Computed values

crystal; space group; case; experimental value; functional; remark; result
isoferroplatinum (FePt3); -; -; "ordered moment 3.3 μB (for Fe, neutron diffraction); FePt3 (chemically disordered, Fm-3m): magnetic anisotropy constant 0.006 MJ/m³ (film, uniaxial Ku, disordered by ion irradiation)"; rVV10; not the ground state; "electronic DOS in a window of about ±0.4 eV centered on the Fermi energy 1.136 states/eV per atom; electron spin polarization in an energy window around E_F -39.29 %; largest on-site spin moment 3.285 Bohr magnetons; magnetocrystalline anisotropy energy (positive for an easy axis) 0.000 meV/atom; K_u 0.000 MJ/m³; orbital magnetic moment of the most magnetic element 0.094 Bohr magnetons"
Ag1 Pt1 Rh1; P2/m, no. 10; m/n superlattice, m = 1, n = 1; -; GGA-PBEsol; -; "electronic DOS in a window of about ±0.4 eV centered on the Fermi energy 1.208 states/eV per atom; Voigt–Reuss–Hill shear modulus 78.42 GPa; Hill Young's modulus E_H 210.0 GPa; Voigt-Reuss-Hill Poisson ratio ν_VRH 0.339; v_L (polycrystal) 4.627 km s⁻¹; speed of sound (shear waves, polycrystal) 2.284 km s⁻¹"
V4InGaC2; P-6m2; 1 + 1 superlattice; -; SCAN+rVV10; -; electronic DOS in a window of about ±0.4 eV centered on the Fermi energy 0.609 states/eV per atom
Ca2 Co3 Ni1 Sr2; Pmm2, no. 25; m/n superlattice, m = 1, n = 1; -; GGA-PBEsol; -; "electronic DOS in a window of about ±0.4 eV centered on the Fermi energy 1.042 states/eV per atom; electron spin polarization in an energy window around E_F -41.73 %; largest on-site spin moment 0.926 Bohr magnetons"
ordered PtTe0.5Se0.5S; P3m1, no. 156; m/n superlattice, m = 2, n = 2; -; rev-vdW-DF2; -; electronic DOS in a window of about ±0.4 eV centered on the Fermi energy 0.285 states/eV per atom
AgNiIn2; P-6m2; -; -; GGA-PBEsol; -; "electronic DOS in a window of about ±0.4 eV centered on the Fermi energy 0.499 states/eV per atom; Voigt–Reuss–Hill shear modulus 19.50 GPa; Hill Young's modulus E_H 54.61 GPa; C11 99.73 GPa; C12 83.16 GPa; C13 75.37 GPa"
Pd3 Se1; Cmcm, no. 63; -; -; HSE; -; electronic DOS in a window of about ±0.4 eV centered on the Fermi energy 0.287 states/eV per atom
C1 Cu1 In1 Y2; P4/mmm, no. 123; -; -; MVS; -; electronic DOS in a window of about ±0.4 eV centered on the Fermi energy 0.636 states/eV per atom
Ag1 Au1 Cd1 Cu1 Sc4; R3m, no. 160; m/n superlattice, m = 1, n = 1; -; r²SCAN; -; electronic DOS in a window of about ±0.4 eV centered on the Fermi energy 0.752 states/eV per atom
C1 Nb2; P-3m1, no. 164; -; -; r2SCAN+SOC; -; electronic DOS in a window of about ±0.4 eV centered on the Fermi energy 0.416 states/eV per atom
B19 TiAu; Pmma, no. 51; -; -; AM05; -; "electronic DOS in a window of about ±0.4 eV centered on the Fermi energy 1.203 states/eV per atom; electron spin polarization in an energy window around E_F 4.68 %"
Au1 Pb2 Pd1 Y4; P-1, no. 2; m/n superlattice, m = 2, n = 2; -; r²SCAN; -; electronic DOS in a window of about ±0.4 eV centered on the Fermi energy 0.600 states/eV per atom